{"formula": "MoSTe", "sg": "R3m", "case": "sheet, 1 ML", "xc": "PBE+D3(BJ)", "enthalpy of formation [eV/atom]": -0.46}
{"formula": "AlInN₆Sc₄", "sg": "Cmmm", "xc": "MACE-MPA-0 (machine-learned potential)", "enthalpy of formation [eV/atom]": -1.37}
{"formula": "In₆SSe₂Te₃", "case": "sheet", "xc": "MACE-MPA-0 (machine-learned potential)", "enthalpy of formation [eV/atom]": -0.44}
{"formula": "Cu3PS4", "sg": "Pmn21", "xc": "PBE", "enthalpy of formation [eV/atom]": -0.28}
{"formula": "GePt₂Si", "sg": "Pmn2₁", "xc": "PBE", "remark": "doubtful: it includes the strain energy of another functional's geometry", "enthalpy of formation [eV/atom]": -0.53}
{"formula": "Ca₇Sr", "sg": "P-6m2", "xc": "r2SCAN", "enthalpy of formation [eV/atom]": 0.01}
{"formula": "AlN", "sg": "F-43m", "xc": "PBE+D3", "remark": "doubtful: it includes the strain energy of another functional's geometry", "enthalpy of formation [eV/atom]": -1.52, "experiment": "AlN (P63mc): formation enthalpy -318 kJ/mol (298 K, Kubaschewski thermochemical tables)"}
{"formula": "CGe₄Sn₅", "sg": "Imm2", "xc": "PBE", "remark": "doubtful: it includes the strain energy of another functional's geometry", "enthalpy of formation [eV/atom]": 0.32}
{"formula": "KNdO₂", "sg": "R-3m", "xc": "MACE-MPA-0 (machine-learned potential)", "enthalpy of formation [eV/atom]": -2.75}
{"formula": "CaHf₄O₁₂SnZn₂", "sg": "Immm", "xc": "SevenNet-l3i5 (machine-learned potential)", "enthalpy of formation [eV/atom]": -2.75}
{"formula": "Pb₃SSeTe", "sg": "P3m1", "xc": "PW91", "remark": "doubtful: it includes the strain energy of another functional's geometry", "enthalpy of formation [eV/atom]": -0.50}
{"formula": "Cu₃Ni₃Sn₂", "sg": "Pm", "xc": "rVV10", "remark": "doubtful: it includes the strain energy of another functional's geometry", "enthalpy of formation [eV/atom]": -0.03}
{"formula": "CdMg₃O₆Zn₂", "sg": "P31m", "xc": "SevenNet-0 (machine-learned potential)", "enthalpy of formation [eV/atom]": -1.99}
{"formula": "LiMnAsO4", "sg": "Pnma", "xc": "r2SCAN", "remark": "not the ground state", "enthalpy of formation [eV/atom]": -1.86}
{"formula": "Ga₂InO₆Sc", "sg": "R3", "xc": "r2SCAN", "remark": "doubtful: it includes the strain energy of another functional's geometry", "enthalpy of formation [eV/atom]": -2.42}
{"formula": "CuMg₂", "sg": "Fddd", "xc": "PET-MAD-S 1.6 (machine-learned potential)", "enthalpy of formation [eV/atom]": -0.10, "experiment": "formation enthalpy -28.8 kJ/mol (298 K)"}
{"formula": "AuCu₂Sn", "sg": "Cmcm", "xc": "PBEsol", "enthalpy of formation [eV/atom]": -0.06}
{"formula": "alpha-AlLiO₂", "xc": "PBE", "enthalpy of formation [eV/atom]": -2.70, "experiment": "AlLiO2 (γ, P41212): formation enthalpy -1188.7 kJ/mol (298.15 K, solution calorimetry)"}
{"formula": "MgSnCdZnO4", "sg": "Pmmm", "xc": "MACE-MPA-0 (machine-learned potential)", "enthalpy of formation [eV/atom]": -1.41}
{"formula": "AsCd₂I", "sg": "P3m1", "xc": "PET-OMAD-S+D3(BJ) (machine-learned potential)", "enthalpy of formation [eV/atom]": -0.22}
{"formula": "GePd₃PtSi₃Zr₄", "sg": "Pm", "xc": "PET-OMat-S (machine-learned potential)", "enthalpy of formation [eV/atom]": -1.01}
{"formula": "delta′-Ti2N", "sg": "I41/amd", "xc": "PBE", "remark": "doubtful: it includes the strain energy of another functional's geometry", "enthalpy of formation [eV/atom]": -1.34, "experiment": "Ti2N (P42/mnm): formation enthalpy -397.4 kJ/mol (handbook value quoted as experimental)"}
{"formula": "AlAsGa₃P₃", "sg": "Amm2", "xc": "PBEsol", "enthalpy of formation [eV/atom]": -0.42}
{"formula": "Ge₄OSSeTe", "sg": "Pm", "xc": "MS2", "remark": "doubtful: it includes the strain energy of another functional's geometry", "enthalpy of formation [eV/atom]": -0.30}